Calculated properties

monoclinic ordered Cd0.6Zn0.3Hg0.1Se0.2Te0.8 [Pm] was studied in evGW@r2SCAN, where its theoretical band-gap energy equals 1.40 eV. Within r²SCAN, the ζ-Fe2N-type CV2(001) surface (12.5 Å film) is found to have a theoretical band-gap energy of 0.00 eV. As measured, bulk VC0.5 (alloy, orthorhombic, Pbcn) has a band gap of 0 eV (a metal, no gap). tetragonal Ti-Fe-Zn compound Ti4FeZn [P4/mmm] was studied in PBEsol+SOC, where its theoretical band-gap energy equals 0.00 eV. A (110) film of cadmium tin antimonide (CdSnSb2) (about 14 Å thick, with Bi for the outermost Sb) was studied in PBEsol (remark: doubtful: the gap is so narrow that the bands may be crossed or inverted), where its theoretical band-gap energy equals 0.14 eV. Within HSE06, the tetragonal O2Sb3Sr6(101) surface [I4/mmm] (14.6 Å film) is found to have a theoretical band-gap energy of 0.00 eV. Within rVV10, the cubic PoSn(110) surface [F-43m] (12.7 Å film) is found to have a theoretical band-gap energy of 0.24 eV. The (100) surface plane of orthorhombic KSnBr3 (potassium tin tribromide) [Cmcm] (6.4 Å film) was studied in HISS, where its theoretical band-gap energy equals 2.11 eV. Nb3CoRu2Si3 [Amm2] was studied in rSCAN, where its theoretical band-gap energy equals 0.00 eV. Within r²SCAN, AlIn3Ga4P6Sb2 [Pm] (remark: doubtful: the gap is so narrow that the bands may be crossed or inverted) is found to have a theoretical band-gap energy of 0.05 eV. A sheet of orthorhombic Cu-Zn-Bi compound CuZnBi [Cmcm] (2 layers) was studied in vdW-DF2, where its theoretical band-gap energy equals 0.00 eV. Within vdW-DF-C09, a sheet of rhombohedral Bi2PoSe2 [R3m] (2 layers) is found to have a theoretical band-gap energy of 0.33 eV. The (110) surface plane of monoclinic cesium palladium bromide (CsPdBr3) [C2/c] (12.7 Å film) was studied in LDA (VWN), where its theoretical band-gap energy equals 0.95 eV. Within PBEsol, monoclinic Ti-V-Co-Ir compound TiV5Co5Ir [Cm] is found to have a theoretical band-gap energy of 0.00 eV. CdZn2STeSe [Cm] was studied in r²SCAN, where its theoretical band-gap energy equals 1.34 eV. Within HSE06, a (11-20) film of hafnium telluride (HfTe) (about 7 Å thick) is found to have a theoretical band-gap energy of 0.25 eV. Within evGW0@r2SCAN, monoclinic AsBr2Mg2SbTe4 [Cm] is found to have a theoretical band-gap energy of 1.93 eV. Within HSE06, the (10-10) surface plane of hexagonal titanium ruthenium phosphide (TiRuP) [P-62m] (21.5 Å film) is found to have a theoretical band-gap energy of 0.00 eV. Experimentally, bulk TiRuP (P-62m) has a band gap of 0 eV (a metal, no gap). the full-Heusler HfPd2Sn(110) surface (6.9 Å film) was studied in HSE06, where its theoretical band-gap energy equals 0.00 eV. Within r²SCAN, the rhombohedral Mg-Y-Pd-Al compound Mg2YPd4Al(10-10) surface [R-3m] (5.2 Å film) is found to have a theoretical band-gap energy of 0.00 eV. Within HSE06, a (101) film of Zr-Ga compound Zr5Ga3 (about 7 Å thick) is found to have a theoretical band-gap energy of 0.00 eV. monoclinic As4La3ScTe4 [Pm] was studied in CAM-B3LYP, where its theoretical band-gap energy equals 2.52 eV. Within HSE06, BeZnS2 [Cm] is found to have a theoretical band-gap energy of 3.83 eV. Within HSE06, the (001) surface of Fe5Co6Si [Immm] (17.7 Å film) is found to have a theoretical band-gap energy of 0.00 eV. Within HSE06, tetragonal CrBr2 (chromium(II) bromide) [P4_2/mnm] is found to have a theoretical band-gap energy of 2.85 eV. The (11-20) surface plane of rhombohedral cesium actinium sulfide (CsAcS2) [R-3m] (4.4 Å film) was studied in HLE17, where its theoretical band-gap energy equals 3.49 eV. Within TASK, monoclinic nickel vanadium sulfide (NiV2S4) [C2/m] is found to have a theoretical band-gap energy of 0.00 eV. triclinic ordered AgZnAl0.25Ga0.75Te3 [P1] was studied in r²SCAN, where its theoretical band-gap energy equals 0.59 eV. Within PBEsol, the hexagonal Hf-Ru-Ga compound HfRuGa(10-10) surface [P-62m] (12.1 Å film) is found to have a theoretical band-gap energy of 0.00 eV. Within HSE03, a (110) film of Ti3WIr2 (about 9 Å thick ({110} on the underlying cubic axes), with Ni for the outermost Ir) is found to have a theoretical band-gap energy of 0.00 eV. MgC2 [P42/mnm] was studied in LDA, where its theoretical band-gap energy equals 2.46 eV. Within HISS+SOC, orthorhombic GeHfO8Sn2 [Cmmm] is found to have a theoretical band-gap energy of 4.82 eV. Within r2SCAN-L, tetragonal barium strontium aluminum oxide (Ba2SrAlO) [P4/mmm] is found to have a theoretical band-gap energy of 0.00 eV.